formula; symmetry; system; theory; remark; cell volume per atom [Å^3/atom]; measured
rhombohedral In6NP4As; #146; -1% biaxial strain in the (0001) plane; GFN1-xTB (tight binding); -; 25; -
monoclinic In4Al2NSbAs4; #6; +0.5% uniaxial strain along [100]; DFT (r2SCAN); -; 25; -
Mg2CoZnCu2; C2/m; -; DFT (PBEsol); -; 14; -
tetragonal Zr2Si; #140; -0.8% biaxial strain in the (001) plane; DFT (r2SCAN); -; 19; unstrained Zr2Si (I4/mcm): volume 19.29 Å³/atom (diffraction)
wurtzite-derived Zn2PN3; -; -; r2SCAN+D4; -; 10; -
triclinic GaPSSe3; #1; +1.5% biaxial strain in the (001) plane; AM05; -; 26; -
monoclinic Ba6Se3TeS2; #12; -; DFT (r2SCAN); -; 37; -
monoclinic ordered Mg0.25Zn0.25Cd0.5Te0.25Se0.75; #8; -; DFT (r2SCAN); -; 28; -
Cr2Co; Fd-3m; -1% biaxial strain in the (111) plane; DFT (r2SCAN); -; 11; -
hexagonal MgRhGa; #189; -; BLYP; -; 17; -
orthorhombic SrAg2Te2; #69; -; DFT (PBEsol); -; 26; -
orthorhombic BaAu2SnSe4; #23; -; DFT (r2SCAN); -; 30; -
cubic BaSrAuP; #216; -; PBEsol+D3(BJ); -; 26; -
PtAg3; Pm-3m; +2% uniaxial strain along [001]; EAM (force field); -; 16; -
tetragonal Ni4Zn3Al; #139; at 5 GPa; DFT (PBEsol); -; 11; -
tetragonal ordered ScIn0.5Al0.5; #123; -; vdW-DF-cx; -; 21; -
plattnerite (PbO2); -; -; hybrid DFT (HSE06); -; 14; volume 13.88 Å³/atom (diffraction)
monoclinic Cu4TiTe3S; #8; -; hybrid DFT (HSE06); -; 23; -
rhombohedral CsClF6; #166; -; HISS; -; 19; -
Ca2Os2Ge2C; C2/m; -; r2SCAN+SOC; -; 18; -
cubic LiHfIrSn; #216; -; vdW-DF-cx; -; 17; -
hexagonal NiSnO2; #194; -; DFT (r2SCAN); not the ground state; 13; -
cubic AlB3N4; #215; +3% uniaxial strain along [111]; DFT (PBEsol); -; 7; -
orthorhombic ordered RhCd0.5Hg1.5; #65; -; PET-OMat-S (machine-learned potential); -; 19; -
cubic MgTe; #216; -; hybrid DFT (HSE06); -; 34; MgTe (P63mc): volume 32.42 Å³/atom (diffraction)
dhcp Pd; -; -; DFT (r2SCAN); -; 15; Pd (Fm-3m): volume 14.75 Å³/atom (diffraction)
rhombohedral ZnAu; #166; 2 + 2 superlattice; DFT (PBEsol); -; 16; ZnAu (Pm-3m): volume 15.48 Å³/atom (diffraction)
hexagonal RbCaAt3; #194; -; PET-MAD-S 1.6 (machine-learned potential); -; 49; -
VGe2W3; P4/mmm; -; DFT (PBEsol); -; 15; -
rocksalt ZrP; -; -; DFT (r2SCAN); -; 19; volume 18.30 Å³/atom (diffraction)
monoclinic ordered Ge0.25Si0.75; #9; -1.5% uniaxial strain along [100]; PET-OMat-S (machine-learned potential); -; 19; -
CoNi7; Fm-3m; -; DFT-LDA; -; 10; -